DFT results

According to MACE-MPA-0 (machine-learned potential), CeCdPO [R-3m] has a single-crystal elastic constant C44 of 26.79 GPa, a Hill-averaged Poisson ratio of 0.335, a longitudinal sound speed in the polycrystalline material of 4.416 km s⁻¹, a polycrystalline shear wave velocity of 2.200 km s⁻¹ and a Debye temperature derived from elastic moduli of 271.9 K.
At the GGA-PBEsol level, Ba2Al2O5 [P4/mmm] shows an average volume per atom of 13.3 Å³/atom.
According to PBEsol0, hexagonal yttria [P-3m1] (-2.4% [1-100] uniaxial strain) has a calculated energy gap of 6.45 eV. In experiments on unstrained Y2O3 (cubic, Ia-3), the band gap is 5.6 eV.
According to rVV10, hexaiodobenzene [P2_1/c] (-2.25% (001) biaxial strain) has an average volume per atom of 24.2 Å³/atom. Measurements on unstrained C6I6 (P21/c) find a volume of 25.07 Å³/atom (100 K, diffraction).
According to HSE, uranium trisilicide [Pm-3m] (+1% (001) biaxial strain) has an average volume per atom of 16.0 Å³/atom. Experimentally, unstrained USi3 (Pm-3m) has a volume of 16.36 Å³/atom (diffraction).
At the SCAN level, CaPdP [P6_3/mmc] (+2% equibiaxial strain in (10-10), other strain components zero) shows a DOS within ~0.2 eV of E_F of 0.572 states/eV per atom.
At the BLYP level, B2 VRu [Pm-3m] (P = 8 GPa) shows a calculated energy gap of 0.00 eV. When VRu (CsCl type, Pm-3m) at ambient pressure is measured, the band gap is 0 eV (a metal, no gap).
According to GGA-PBEsol, Au5Al3 [Cmmm] has a formation energy per atom of -0.30 eV atom⁻¹.
At the r2SCAN+D3(BJ) level, C14H14Cl2HgN2O [P-1] shows a calculated energy gap of 2.23 eV.
According to GGA-PBEsol, U2RhCd8 [P4/mmm] has an average volume per atom of 21.9 Å³/atom.
According to LDA, 8H-silicon carbide has an effective mass of electrons of 0.38 mₑ. Measurements on SiC (phase not stated) find an electron mass of 0.6 m_e (mean value).
At the optB86b-vdW level, W2Pt4Ni3 [C2/m] (+1.2% [100] uniaxial strain) shows a DOS within ~0.2 eV of E_F of 0.481 states/eV per atom.